- monoclinic MnPt2Co3 intermetallic (space group C2/m), +0.75% uniaxial strain along [010]: HSE06 hybrid DFT (remark: doubtful: the cell isn't fully relaxed) cell volume per atom 14.0 Å3/atom
- orthorhombic Hf2TaNiSi4 (hafnium tantalum nickel silicide) (space group Pmm2): DFT (PBEsol) cell volume per atom 15.3 Å3/atom
- rhombohedral RbAgC2N2 (space group R-3m): DFT-LDA cell volume per atom 23.3 Å3/atom
- cubic TaRuFeIn intermetallic (space group F-43m): MACE-MPA-0 (machine-learned potential) cell volume per atom 15.5 Å3/atom
- monoclinic Mg2CdI6 (magnesium cadmium iodide) (space group C2/m), at 2 GPa: HSE06+D3 cell volume per atom 32.3 Å3/atom
- C6H2Br4 (space group P21/c): rVV10 cell volume per atom 17.7 Å3/atom
- tetragonal CoSn2 intermetallic (space group I4/mcm): r2SCAN meta-GGA cell volume per atom 18.0 Å3/atom [experimental value: volume = 18.42 Å³/atom (diffraction)]
- orthorhombic Ti2BN (space group Cmcm): r2SCAN meta-GGA cell volume per atom 10.1 Å3/atom
- tetragonal Zr2O (zirconium oxide) (space group P4_2/mnm): PET-MAD-S 1.6 (machine-learned potential) cell volume per atom 16.0 Å3/atom
- monoclinic RbTaI6 (rubidium tantalum iodide) (space group C2/m): PET-OMat-S+D3(BJ) (machine-learned potential) cell volume per atom 41.4 Å3/atom
- VIrRhCo (space group Pmmm): HSE06 hybrid DFT cell volume per atom 12.5 Å3/atom
- cubic Sc3GeN (space group Pm-3m): r2SCAN meta-GGA cell volume per atom 16.4 Å3/atom
- rhombohedral ordered Ga0.4Al0.6P (space group R3m): PET-MAD-S 1.6 (machine-learned potential) cell volume per atom 20.4 Å3/atom
- tetragonal Ta4BC (space group P4/mbm): SG4 cell volume per atom 13.1 Å3/atom
- Ti3Si4C7 (space group R3m): DFT (PBEsol) cell volume per atom 11.4 Å3/atom
- rhombohedral Rb4CdAs2 (rubidium cadmium arsenide) (space group R-3m): r2SCAN meta-GGA cell volume per atom 43.2 Å3/atom
- triclinic tetrathiafulvalene (C6H4S4): PET-OMat-S+D3(BJ) (machine-learned potential) cell volume per atom 14.1 Å3/atom [experimental value: volume = 14.46 Å³/atom (100 K, diffraction)]
- tetragonal Pb2Zn2SeTe3 (space group P-4m2): DFT (PBEsol) cell volume per atom 33.7 Å3/atom
- monoclinic Pb2Ti4O9F2 (space group C2/m), +2% biaxial strain in the (010) plane: PET-OMat-S (machine-learned potential) cell volume per atom 13.2 Å3/atom
- hexagonal SnZnSe2 (tin zinc selenide) (space group P6_3mc): rev-vdW-DF2 cell volume per atom 28.0 Å3/atom
- orthorhombic TaTi3C2Ge2 (space group Pmm2), +1.6% uniaxial strain along [001]: PET-OMAD-S (machine-learned potential) cell volume per atom 14.0 Å3/atom
- triclinic V9S8 (vanadium sulfide) (space group P1): PET-OMat-S (machine-learned potential) cell volume per atom 15.0 Å3/atom
- monoclinic Rh2Pt4In7Sn intermetallic (space group Pm): r2SCAN meta-GGA cell volume per atom 20.8 Å3/atom
- triclinic As2SO2 (space group P1), P1 order with 44% unlike pairs: DFT-LDA (remark: doubtful: it relaxed to a cell whose proportions differ from the given one's by over 8%) cell volume per atom 17.6 Å3/atom